{"formula": "Cs2LiAlCl6", "sg": "Fm-3m", "xc": "DFT-HSE06", "calculated energy gap [eV]": 5.39}
{"formula": "CaZn2P2", "sg": "P-3m1", "xc": "DFT-HSE06", "calculated Eg (direct) [eV]": 1.94}
{"formula": "La3BiSe3", "sg": "C2", "xc": "r2SCAN+rVV10", "V/N [Å³ per atom]": 28.5}
{"formula": "RbBF4", "sg": "No. 141", "xc": "DFT-r2SCAN", "V/N [Å³ per atom]": 14.8, "measured": "RbBF4 (Pnma): volume = 15.61 Å³/atom (diffraction)"}
{"formula": "Ti2CoIr", "sg": "Fm-3m", "xc": "DFT-r2SCAN", "rigidity modulus [GPa]": 87, "Young's modulus (Y) [GPa]": 229}
{"formula": "CsCuS", "sg": "No. 63", "xc": "r2SCAN+rVV10", "E_form [eV atom⁻¹]": -0.89}
{"formula": "Gd3Mg2Au5", "sg": "No. 166", "xc": "DFT-PBE", "largest local moment [μ_B]": 6.98, "spontaneous magnetization [T]": 0.00, "magnitude of the spin polarisation of the Fermi-level density of states [%]": 0.0, "E(lowest non-FM order) − E(FM) [meV per magnetic atom]": -3}
{"formula": "LaBi2O4Cl", "sg": "No. 123", "xc": "DFT-HSE06", "calculated Eg (direct) [eV]": 2.70, "measured": "LaBi2O4Cl (P21/c): band gap = 2.79 eV (powder, optical absorption edge)"}
{"formula": "La2V2O3Te2", "sg": "I4/mmm", "xc": "DFT-r2SCAN", "largest local moment [μ_B]": 1.96, "spontaneous magnetization [T]": 0.00, "E(lowest non-FM order) − E(FM) [meV per magnetic atom]": -332}
{"formula": "Hf2Zr3PbSb3", "sg": "No. 63", "xc": "r2SCAN+rVV10", "E_form [eV atom⁻¹]": -0.62}
{"formula": "Na14Bi5", "sg": "No. 87", "xc": "DFT-r2SCAN", "density [g cm⁻³]": 4.18, "energy above the lowest-energy combination of other phases [meV atom⁻¹]": 21, "cohesive energy (E_coh) [eV atom⁻¹]": 1.88, "density of states at the Fermi level [per eV per atom]": 0.49}
{"formula": "Cs2AgI", "sg": "No. 166", "xc": "DFT-HSE06", "E_form [eV atom⁻¹]": -0.78}
{"formula": "SrPa2O6", "sg": "No. 71", "xc": "DFT-r2SCAN", "electronic contribution to the dielectric constant from r2SCAN": 5.22}
{"formula": "MnB4", "sg": "No. 71", "xc": "DFT-r2SCAN", "E_form [eV atom⁻¹]": -0.22}
{"formula": "Li7N2Br", "sg": "R-3m", "xc": "r2SCAN+rVV10", "E_form [eV atom⁻¹]": -0.72}
{"formula": "RbNaTe", "sg": "P63/mmc", "xc": "r2SCAN+rVV10", "density [g cm⁻³]": 3.61, "cohesive energy (E_coh) [eV atom⁻¹]": 2.65}